First-principles data

| compound | space group | system | observed | theory | remark | result |
|---|---|---|---|---|---|---|
| Ir3In | Pm-3m | - | - | DFT-PBEsol | doubtful | mean Fermi velocity 3.285 10⁵ m/s |
| fcc metallic silver | - | - | shear modulus = 30.3 GPa (fcc), Young's modulus = 76 GPa (fcc, 293 K), C11 = 122 GPa (cubic, 298 K), C12 = 93.67 GPa (300 K, adiabatic), C44 = 46 GPa (cubic, single crystal, 298 K) | DFT-PBE | - | mean Fermi velocity 13.91 10⁵ m/s; shear modulus (Hill average) 27.66 GPa; Young's modulus (Hill average) 75.41 GPa; elastic constant C11 111.6 GPa; elastic constant C12 81.83 GPa; elastic constant C44 41.83 GPa |
| MnHgTe2 | R3m | - | - | DFT-PBEsol | not the ground state | mean Fermi velocity 2.729 10⁵ m/s; largest spin moment on one atom 4.214 μB |
| cadmium monoxide | P4/nmm | - | - | rVV10 | - | mean Fermi velocity 2.333 10⁵ m/s |
| CuZr | Cmcm | - | - | DFT-PBE | doubtful | mean Fermi velocity 2.444 10⁵ m/s |
| CsCl-type lithium auride | - | strained +4.5% in shear between [001] and [110] | - | DFT-PBEsol | doubtful | mean Fermi velocity 8.833 10⁵ m/s |
| Fe3Cu | Cmmm | - | - | WC | doubtful | mean Fermi velocity 2.779 10⁵ m/s |
| NiCu3 | Pmmm | - | - | DFT-PBE | - | mean Fermi velocity 4.935 10⁵ m/s |
| elemental selenium | C2/m | - | - | DFT-PBE | - | mean Fermi velocity 5.734 10⁵ m/s |
| VMoN2 | P4/mmm | at 6 GPa | - | revTPSS | doubtful | mean Fermi velocity 3.933 10⁵ m/s; largest spin moment on one atom 0.808 μB |
| AuAlO2 | P4/mmm | - | - | DFT (r2SCAN) | - | mean Fermi velocity 1.886 10⁵ m/s |
| TiPd2Mg | P4/mmm | - | - | DFT-PBEsol | - | mean Fermi velocity 3.196 10⁵ m/s |
| silver(I) phosphide | Pmm2 | - | - | DFT-PBEsol | doubtful | mean Fermi velocity 7.479 10⁵ m/s |
| AuNiPdSn | P3m1 | - | - | DFT-PBEsol | - | mean Fermi velocity 3.806 10⁵ m/s |
| AuCu3-type LaPd3 | - | (001) plane strained biaxially by -3% | - | LDA (VWN) | - | mean Fermi velocity 7.184 10⁵ m/s |
| AgGaOTe | R3m | - | - | SCAN | doubtful | mean Fermi velocity 7.006 10⁵ m/s |
| elemental cadmium | R-3m | - | - | r²SCAN+D3(BJ) | doubtful | mean Fermi velocity 15.21 10⁵ m/s |
| InBC | P-6m2 | - | - | AM05 | - | mean Fermi velocity 6.905 10⁵ m/s |
| SiGe | P6_3/mmc | - | - | DFT (r2SCAN) | - | mean Fermi velocity 12.19 10⁵ m/s; energy relative to the Imm2 structure 451.8 meV/atom |
| cadmium(II) telluride | P6_3/mmc | - | CdTe (F-43m): shear modulus = 14 GPa (polycrystal, 298 K), longitudinal speed of sound = 3.08 km/s; CdTe (zincblende, F-43m): Young's modulus = 37 GPa, Poisson's ratio = 0.41 | DFT (LDA) | - | mean Fermi velocity 5.103 10⁵ m/s; shear modulus (Hill average) 15.23 GPa; Young's modulus (Hill average) 42.33 GPa; energy relative to the wurtzite structure 80.35 meV/atom; Poisson's ratio (Hill average) 0.390; longitudinal speed of sound in a polycrystal 3.365 km/s |
| FeCoPdNi | P4mm | - | - | DFT (LDA) | doubtful | mean Fermi velocity 2.306 10⁵ m/s |
| tellurium | C2/m | - | - | DFT-PBE | - | mean Fermi velocity 6.413 10⁵ m/s |
| ThAu2 | P6/mmm | under an applied pressure of 3 GPa | - | LDA+U | doubtful | mean Fermi velocity 4.570 10⁵ m/s |
| niobium monophosphide | P6_3/mmc | starting from the NiAs-type structure | - | DFT-PBEsol | doubtful | mean Fermi velocity 3.045 10⁵ m/s |